We ran PET-OMat-S (machine-learned potential) on VPt4 in I4/m and found that its volume is 15 Å³/atom.
When ordered HfCuSn0.5Si0.5P in P-4m2 is calculated with PBEsol+SOC, the calculated band gap is 0.0 eV.
When substitutional gallium on the palladium site (Ga_Pd) in L12 Pd3Sn (substitution level 1/24) is calculated with PBEsol, the calculated gap between filled and empty levels is 0.000 eV.
When gadolinium niobate (GdNbO4) in P2/c is calculated with HSE03, the calculated band gap is 4.6 eV. As measured, GdNbO4 (monoclinic fergusonite, C2/c) has a band gap of 4.93 eV (powder, UV-vis diffuse reflectance).
When substitutional palladium on the aluminum site (Pd_Al) in Zr3AlC2 MAX phase in P6_3/mmc (substitution level 1/6) is calculated with r2SCAN, the lattice constant a is 3.331 Å, the lattice constant c is 19.87 Å, the mean distance from the doped site to its 12 nearest neighbours is 3.136 Å and the change in volume per atom is -0.479 %.
We ran PET-OMat-S (machine-learned potential) on the (010) Au4Cu5Zn surface in C2/m (slab thickness = 7.7 Å) and found that its surface energy is 1.2 J/m2.
When a sheet of RaGa2Br6 in R3 (4 layers) is calculated with r²SCAN+D3(BJ), the mean distance to the nearest neighbour is 2.499 Å, the height between the outermost atoms is 26.54 Å and the mean spacing of the layers is 7.433 Å.
When the (010) surface of BeCuGaSe3 in Cm (7.7 Å film) is calculated with HSE06, the electron affinity is 3.4 eV.
We ran HSE06 on a neutral Se vacancy (site 1 of 6) in Cd7Se6Te in R3m (42-atom cell, from the pure elements) (remark: doubtful: it includes the strain energy of another functional's geometry) and found that its defect formation energy is 3.0 eV.
When a neutral vacancy on the nitrogen sublattice (V_N) (site 5 of 5) in Ti5NbCN5 in P3m1 (periodic cell with 48 atoms) is calculated with HSE06 (remark: doubtful: the k-mesh, or the interpolation on it, may be too coarse), the density of states within about 0.4 eV of the Fermi level is 0.310 states/eV per atom.
We ran r2SCAN on the (110) AuAg4Sn surface in Amm2 (slab thickness = 7.7 Å) (remark: doubtful: the cells may differ in a second way, such as a distortion that only some of them made, so their differences needn't come from the stated change) and found that its density of states within about 0.2 eV of the Fermi level is 0.320 states/eV per atom.
When a sheet of HfTiTe4 in P2/m (2 layers) is calculated with rVV10, the density of states within about 0.2 eV of the Fermi level is 0.341 states/eV per atom.
We ran LDA on chalcopyrite silver aluminum telluride and found that its calculated widest gap near the Fermi level is 0.988 eV and its calculated gap between filled and empty levels is 0.988 eV. Measurements on AgAlTe2 (I-42d) find a band gap of 2.2 eV (chalcopyrite).
We ran HSE12s on Hf3RhCo2Al3 in P-62m and found that its density of states within about 0.2 eV of the Fermi level is 0.329 states/eV per atom.
We ran PBEsol on the (110) surface of HfFeRhAl in F-43m (6.5 Å film) and found that its work function is 4.5 eV.
We ran PET-MAD-S 1.6 (machine-learned potential) on ordered Mg0.25Zn0.75Se0.5Te0.5 in Cm and found that its energy of formation is -0.8 eV/atom.